Simulation summary

| formula | space group | case | theory | remark | result | observed |
|---|---|---|---|---|---|---|
| AgBiF4 | I41/amd | +2.4% biaxial strain in the (001) plane | r²SCAN | - | ΔE vs. the undeformed cell 6.293 meV atom⁻¹; mean biaxial stress (tension positive) 2.742 GPa | - |
| ZrPdGe | P63mc, no. 186 | - | PBEsol | - | wavenumber of the lowest-lying optical phonon at the Brillouin zone centre (negative if imaginary) 105.7 cm⁻¹; phonon-limited basal-plane resistivity at 300 K 45.26 uOhm cm; ρc (phonon-limited, 300 K) 90.46 uOhm cm; electron-phonon coupling constant λ 0.308; mean free path of electrons at 300 K 11.55 nm | - |
| Pb3Zn2SeSTe3 | Cm, no. 8 | - | MACE-MPA-0 (machine-learned potential) | - | V/N 33.3 Å3/atom | - |
| Sr2LuBiO6 | Fm-3m, no. 225 | - | r2SCAN+D3(BJ) | - | V/N 14.8 Å3/atom | - |
| monoclinic silver carbonate | - | (010) in-plane biaxial strain of -1.5% | r²SCAN | - | calculated minimum direct energy gap 1.519 eV | - |
| Mo2IrSi3 | P4/mmm, no. 123 | - | BEEF-vdW | without LO-TO splitting | ω_max(Γ) 354 cm⁻¹ | - |
| LaHgHfAs3 | P21/m, no. 11 | - | r2SCAN+D3(BJ) | - | V/N 23.0 Å3/atom | - |
| tetraindium triselenide | R-3m, no. 166 | - | PET-MAD-S 1.6 (machine-learned potential) | - | K0 43 GPa | - |
| H2HgNCl | Pmma, no. 51 | -0.5% [010] uniaxial strain | r2SCAN+D3(BJ) | - | calculated VBM–CBM gap 2.99 eV | - |
| lithium indium oxide | I-42d, no. 122 | - | r²SCAN | without LO-TO splitting | ω_max(Γ) 613 cm⁻¹ | - |
| In2AlGaSe4 | C2, no. 5 | - | r²SCAN | - | harmonic mean of the directional hole effective masses 0.707 m₀ | - |
| yttrium sulfide | Fddd, no. 70 | fixed Sc2S3 cell | PBEsol | without LO-TO splitting | ω_max(Γ) 403 cm⁻¹ | - |
| BaSr2CaO4 | Cmmm | - | LDA | - | mean electronic dielectric constant ε∞ 4.029; polarization-averaged long-wavelength refractive index 2.007 | - |
| NbTi3C2 | Pm, no. 6 | - | PET-OMat-S (machine-learned potential) | - | V/N 13.5 Å3/atom | - |
| VFe2ZnN | P4/mmm | - | MACE-MPA-0 (machine-learned potential) | not the ground state | formation energy from the elements -0.29 eV per atom | - |
| CaZnF5 | C2/c, no. 15 | - | r²SCAN | - | formation energy from the elements -2.85 eV per atom | - |
| HfTiGe | I4/mmm, no. 139 | - | PBEsol | - | wavenumber of the lowest-lying optical phonon at the Brillouin zone centre (negative if imaginary) 94.62 cm⁻¹ | - |
| YCuZnAl | R3m, no. 160 | - | HSE06 | - | V/N 19.0 Å3/atom | - |
| CoNi2Ge3 | P4/mmm, no. 123 | - | HSE06 | - | net magnetic moment μ 0.19 μB/atom | - |
| Ca2HfZrSb2P2 | P2/m | - | r²SCAN | - | theoretical density 5.484 g/cm^3; nearest-neighbor distance averaged over all atoms 2.828 Å; length of lattice vector a 7.010 Å; b-axis lattice constant 4.042 Å; c-axis length 7.388 Å; β angle of the conventional unit cell 108.6 ° | - |
| BeCdSi2As4 | I-4, no. 82 | -1.5% [001] uniaxial strain | TPSSh | - | calculated minimum direct energy gap 1.780 eV; ΔE vs. the undeformed cell 1.207 meV atom⁻¹; uniaxial stress (tension positive) -1.151 GPa | - |
| ordered In0.25Ga0.75As | Pmm2, no. 25 | - | r²SCAN | - | V/N 24.1 Å3/atom | - |
| Hf3Se4Te2 | P-3m1, no. 164 | - | rVV10 | - | V/N 27.6 Å3/atom | - |
| dimanganese boride | I4/mcm, no. 140 | under 8 GPa pressure | HSE12s | without LO-TO splitting | ω_max(Γ) 552 cm⁻¹ | - |
| CaSnTeO6 | P312, no. 149 | - | PBEsol | - | total (electronic + ionic) dielectric constant 9.8 | - |
| Li2ZnSnS3Se | P1 | - | WC | doubtful: it includes the strain energy of another functional's geometry | formation energy from the elements -0.88 eV per atom | - |
| RbLi2F3 | I4/mmm, no. 139 | - | HSE06 | - | calculated minimum direct energy gap 9.663 eV | - |
| SiSe2 | Ibam | - | HSE06+D3 | - | length of lattice vector a 5.890 Å; b-axis lattice constant 10.43 Å; c-axis length 5.853 Å; theoretical density 3.436 g/cm^3; nearest-neighbor distance averaged over all atoms 2.275 Å; minimum first-shell distance around Se 2.275 Å | a = 6.003 Å (quoted from Pearson's Handbook, on the paper's own axes), density = 3.65 g/cm³ |
| SnSb3 | Pmm2, no. 25 | - | r²SCAN | - | V/N 30.4 Å3/atom | - |
| AuNi2Zn | I-4m2, no. 119 | fixed AuCu2Zn cell | r²SCAN | - | net magnetic moment μ 0.19 μB/atom | - |
| TaWMoP3 | Cm, no. 8 | - | WC | - | D(E) averaged from about 0.2 eV below to about 0.2 eV above EF 0.499 states/eV per atom | - |
| NbRuRhPt | Pmmm, no. 47 | - | PET-OMAD-S (machine-learned potential) | - | wavenumber of the lowest-lying optical phonon at the Brillouin zone centre (negative if imaginary) 133.2 cm⁻¹ | - |